With LDA, we obtain for hexagonal BAs (P6_3/mmc) ((0001) in-plane biaxial strain of -3%) a strain energy of 52.33 meV per atom and a half-trace of the in-plane stress tensor (compression negative) of -17.07 GPa.

Calculations on monoclinic Hf2CN (C2/m) (uniaxial strain ∥ [100]: -3%) with PBE yield a density of states N(E) averaged over approximately E_F ± 0.4 eV of 0.203 states/eV per atom.

Calculations on tetragonal ordered Cs0.5K0.5Br0.5I0.5 (P4mm) ((100) in-plane biaxial strain of +2%) with PBEsol yield a lattice constant c of 7.618 angstrom, a density ρ of 3.296 g cm⁻³, an average nearest-neighbor distance of 3.404 angstrom, a shortest Cs–X distance (X in the first shell) of 3.552 angstrom, a longest Cs bond length in the first coordination shell of 3.825 angstrom and a lattice strain Δd/d_0 of the (100) planes of -1.686 %.

With r²SCAN+rVV10, we obtain for trigonal TaNbCN (P3m1) a calculated band gap E_g of 0.00 eV.

With GFN1-xTB (tight binding), we obtain for Ga2PAs (R3m) a V/N of 23.2 Å3/atom.

Calculations on perovskite KCoF3 with PBEsol (remark: not the ground state) yield a density ρ of 3.940 g cm⁻³, an average nearest-neighbor distance of 2.181 angstrom, an a-axis length of 4.028 angstrom and a mean bond length between the Co site and its 6 nearest neighbours of 2.014 angstrom. In experiments on it, the density is 3.821 g/cm³ (cubic perovskite, 298 K, X-ray density) and a = 4.08 Å (E2_1 (perovskite type)).

With PBE+D3(BJ), we obtain for monoclinic Hf2ZrSe3Te3 (Cm) (uniaxial [010] strain of +2%, laterally clamped) a density of states N(E) averaged over approximately E_F ± 0.2 eV of 0.183 states/eV per atom, a strain energy of 2.513 meV per atom and a uniaxial stress (+ tensile, − compressive) of 1.563 GPa.

With PBE, we obtain for monoclinic Pr2MnPt4In3 (P2_1/m) a V/N of 21.1 Å3/atom.

With LDA, we obtain for tetragonal Ga2AlSb3 (I-4m2) an aggregate shear-wave velocity V_S of 2.533 km s⁻¹ and a Debye temperature Θ_D from the average sound velocity of 275.8 K.

Calculations on hexagonal TiNb5N6 (P-6m2) with optB88-vdW (remark: doubtful: it includes the strain energy of another functional's geometry) yield an E_form of -1.41 eV/atom.

Calculations on 3C-SiC (uniaxial strain ∥ [001]: +2.4%) with PBEsol (remark: without LO-TO splitting) yield a highest phonon wavenumber at q = 0 (without LO–TO splitting) of 778 cm^-1. When unstrained SiC (3C (zinc blende), F-43m) is measured, the highest zone-centre phonon is 797.5 cm⁻¹ (292 K, FTIR reflectance).

Calculations on orthorhombic ordered Hf0.5Zr0.5N (Pmma) ((010) in-plane biaxial strain of -3.6%, no out-of-plane cell relaxation) with PBE yield a density of states N(E) averaged over approximately E_F ± 0.2 eV of 0.232 states/eV per atom, a strain energy of 67.51 meV per atom and a half-trace of the in-plane stress tensor (compression negative) of -27.10 GPa.